Computed values

Ni substituting for Rh in RhAsS [Pca21] (1 in 8) was studied in DFT-r2SCAN, where its substitution energy equals 1.46 eV.
The (100) surface of BeHgS2 [Pna2_1] (16.0 Å film) was studied in DFT-HSE06, where its computed smallest valence-to-conduction band gap at the same k-point equals 2.699 eV.
Within r2SCAN+SOC, NTiW [I4_1md] is found to have a near-Fermi-level density of states (DOS, window half-width ≈ 0.2 eV) of 0.495 states/eV per atom.
Within N12-SX, cubic spinel CdIn2O4 is found to have a computed largest energy gap near the Fermi level of 2.689 eV and a computed HOMO-LUMO gap of 2.689 eV.
BIr6Ti2 [P4/mmm] was studied in DFT-r2SCAN, where its cell length a equals 3.995 Å and its cell parameter along the c axis equals 7.789 Å.
Within DFT-PBEsol, the (11-20) surface of Mo2Ru3Ni [P-6m2] (4.1 Å film) is found to have a surface energy γ of 2.90 J m-2.
As measured, Si2Y (P6/mmm) has a = 3.83, c = 4.14 Å (diffraction). Within DFT-r2SCAN, hexagonal Si2Y (remark: doubtful: the k-mesh, or the interpolation on it, may be too coarse) is found to have a cell length a of 4.081 Å and a cell parameter along the c axis of 3.980 Å.
Hafnium incorporated on the zirconium sublattice (Hf_Zr) (next to 1 N and 3 O) in N2O3Zr8 [C2/m] (1 in 16) was studied in DFT-r2SCAN, where its near-Fermi-level density of states (DOS, window half-width ≈ 0.4 eV) equals 0.396 states/eV per atom.